First-principles data

When SrAu2Si2 (I4/mmm) is calculated with r2SCAN meta-GGA, the ρ (I ∥ a) at 300 K is 20 uOhm cm and the ρ (I ∥ c) at 300 K is 12 uOhm cm.
We ran r2SCAN meta-GGA on ZrMoP (P-62m) and found that its ρ (I ∥ a) at 300 K is 75 uOhm cm and its ρ (I ∥ c) at 300 K is 34 uOhm cm.
When Ga₄NiEr (Cmcm) is calculated with r2SCAN meta-GGA, the ρ (I ∥ a) at 300 K is 15 uOhm cm, the resistivity ρb at T = 300 K is 36 uOhm cm and the ρ (I ∥ c) at 300 K is 21 uOhm cm.
When CaNiIn2 (Cmcm) is calculated with r2SCAN meta-GGA, the ρ (I ∥ a) at 300 K is 15 uOhm cm, the resistivity ρb at T = 300 K is 25 uOhm cm and the ρ (I ∥ c) at 300 K is 10 uOhm cm.
When BiPd (P6₃/mmc) is calculated with r2SCAN meta-GGA, the ρ (I ∥ a) at 300 K is 10 uOhm cm and the ρ (I ∥ c) at 300 K is 13 uOhm cm.
When PtSi₂ (Pnnm) is calculated with PBEsol+SOC, the ρ (I ∥ a) at 300 K is 33 uOhm cm, the resistivity ρb at T = 300 K is 17 uOhm cm and the ρ (I ∥ c) at 300 K is 49 uOhm cm.
When NiRhAs (P4/nmm) is calculated with r2SCAN meta-GGA, the ρ (I ∥ a) at 300 K is 12 uOhm cm and the ρ (I ∥ c) at 300 K is 16 uOhm cm.
When HfTe₄ (P4/mcc) is calculated with r2SCAN meta-GGA, the ρ (I ∥ a) at 300 K is 65 uOhm cm and the ρ (I ∥ c) at 300 K is 140 uOhm cm.
We ran r2SCAN meta-GGA on LuB₂C₂ (P4/mbm) and found that its ρ (I ∥ a) at 300 K is 19 uOhm cm and its ρ (I ∥ c) at 300 K is 20 uOhm cm.
When FeCu₃S₄ (I-42m) is calculated with GGA-PBEsol, the ρ (I ∥ a) at 300 K is 61 uOhm cm and the ρ (I ∥ c) at 300 K is 56 uOhm cm.
When NbGe2 (P6222) is calculated with r2SCAN meta-GGA, the ρ (I ∥ a) at 300 K is 65 uOhm cm and the ρ (I ∥ c) at 300 K is 46 uOhm cm. Experimentally, NbGe2 (P6222) has a resistivity of 54 μΩ cm (in the basal plane, 300 K, PPMS resistivity) and a resistivity of 29 μΩ cm (along c, 300 K, PPMS resistivity).
When In₂AuCa (Cmcm) is calculated with r2SCAN meta-GGA, the ρ (I ∥ a) at 300 K is 13 uOhm cm, the resistivity ρb at T = 300 K is 19 uOhm cm and the ρ (I ∥ c) at 300 K is 14 uOhm cm. Measurements on it find a resistivity of 25 μΩ cm (295 K).